trigonal CoZnCsH6 in P312
functional: r2SCAN
volume per atom: 12.2 Å3/atom

monoclinic Ir2Zr3Si4 in C2/m
functional: r2SCAN-L
volume per atom: 16.5 Å3/atom

orthorhombic AlWO4 in Cmmm, +0.75% [010] uniaxial strain
functional: r2SCAN
volume per atom: 9.9 Å3/atom
observed: unstrained AlWO4 (C2/m): volume 9.78 Å³/atom (diffraction)

trigonal BiInCu3Ni in P3m1
functional: PBEsol
volume per atom: 16.1 Å3/atom

rhombohedral Al4Ni2PtW in R3m, +0.75% [11-20] uniaxial strain
functional: EAM (force field)
volume per atom: 15.0 Å3/atom

rhombohedral GeSi6C in R3m
functional: GFN1-xTB (tight binding)
volume per atom: 19.9 Å3/atom

tetragonal FeCs2BrF6 in I4/mmm
functional: MACE-MPA-0 (machine-learned potential)
volume per atom: 20.7 Å3/atom

hexagonal ZnAg4Sr in P-6m2, (0001) plane strained biaxially by +2%
functional: HISS
volume per atom: 22.3 Å3/atom

trigonal Al5Pt in P-3m1
functional: WC
volume per atom: 15.9 Å3/atom

Ta5Mn4Ni in P4/mmm
functional: MACE-MPA-0 (machine-learned potential)
volume per atom: 14.3 Å3/atom

tetragonal NiAg9Ta2 in P4/mmm
functional: PBEsol
volume per atom: 16.5 Å3/atom

NaIrS2 in P-3m1
functional: vdW-DF-cx
volume per atom: 18.1 Å3/atom

3R delafossite CuYO2
functional: GAM
volume per atom: 16.0 Å3/atom

tetragonal VNi3Pt3Si2 in I-4m2, at 6 gigapascals
functional: PBEsol
volume per atom: 13.8 Å3/atom

Sc5HfLi4 in P4/mmm
functional: r2SCAN
volume per atom: 21.7 Å3/atom

InTe-II
functional: r2SCAN-L
volume per atom: 30.7 Å3/atom
observed: volume 29.22 Å³/atom (diffraction)